DFT-HSE06 run on AgCuSe in Cmcm finished: volume = 21.1 Å³ per atom [experiment: AgCuSe (Pmmn): volume 17.57 Å³/atom (diffraction)]
rev-vdW-DF2 run on BaAlGe in P6̄m2 finished: volume = 28.1 Å³ per atom
DFT-r2SCAN run on KSr2Cu2Br2 in P-6m2 finished: volume = 29.2 Å³ per atom
DFT-HSE06 run on Ac₂PtO₂ in I4/mmm finished: volume = 22.1 Å³ per atom